First-principles data

DFT (r2SCAN) predicts that hexagonal Zn1 Zr5 (#189) (+0.75% shear strain between [1-100] and [11-20]) (remark: without LO-TO splitting) has a top optical phonon of 198 cm⁻¹.

PET-OMat-S (machine-learned potential) gives B19′ NiTi (+1.2% shear strain between [100] and [010]) (remark: without LO-TO splitting) a top optical phonon of 240 cm⁻¹.

DFT (PBEsol) gives tetragonal yttrium oxytelluride (Y2O2Te) (#139) (-1.6% biaxial strain in the (110) plane) (remark: without LO-TO splitting) a top optical phonon of 541 cm⁻¹.

PET-MAD-S 1.6 (machine-learned potential) predicts that trigonal Cl1 F2 Li3 (#164) (remark: without LO-TO splitting) has a top optical phonon of 508 cm⁻¹.

hybrid DFT (HSE06) predicts that rhombohedral Al3 As5 B1 Ga1 (#160) (+1.5% biaxial strain in the (0001) plane) (remark: without LO-TO splitting) has a top optical phonon of 647 cm⁻¹.

DFT (PBEsol) predicts that monoclinic Hf1 Pd1 Si1 (#12) (remark: without LO-TO splitting) has a top optical phonon of 469 cm⁻¹.

DFT (r2SCAN) predicts that monoclinic ordered BeCdSe1.5S0.5 (#8) (remark: without LO-TO splitting) has a top optical phonon of 504 cm⁻¹.

DFT (r2SCAN) gives rhombohedral Br2 Fr1 K1 (#166) (remark: without LO-TO splitting) a top optical phonon of 115 cm⁻¹.

As measured, unstrained BP (zinc blende, F-43m) has a highest zone-centre phonon of 794 cm⁻¹ (300 K, Raman scattering). hybrid DFT (HSE06) gives zinc-blende BP (F-43m) (-2.4% uniaxial strain along [001], other dimensions held) (remark: without LO-TO splitting) a top optical phonon of 862 cm⁻¹.

DFT (PBEsol) gives Sr2Ca2SbBiO (I4mm) (+1% uniaxial strain along [001]) (remark: without LO-TO splitting) a top optical phonon of 286 cm⁻¹.

DFT (PBEsol) predicts that RuPdNi2Si2 (P4mm) (remark: without LO-TO splitting) has a top optical phonon of 425 cm⁻¹.

optPBE-vdW gives monoclinic Cl2 Ga1 I1 (#12) (at 4.5 GPa) (remark: without LO-TO splitting) a top optical phonon of 401 cm⁻¹.

DFT (PBEsol) predicts that trigonal C2 La1 N1 Sc2 (#164) (remark: without LO-TO splitting) has a top optical phonon of 494 cm⁻¹.

DFT-LDA gives orthorhombic Ag2 Pb1 S2 Te2 Zn1 (#42) (remark: without LO-TO splitting) a top optical phonon of 318 cm⁻¹.

DFT (PBEsol) gives tetragonal C1 Hf1 N1 Ti1 (#119) (remark: without LO-TO splitting) a top optical phonon of 698 cm⁻¹.

DFT (PBEsol) gives hexagonal magnesium nitride (Mg3N2) (#194) (-1.5% biaxial strain in the (0001) plane) (remark: without LO-TO splitting) a top optical phonon of 670 cm⁻¹.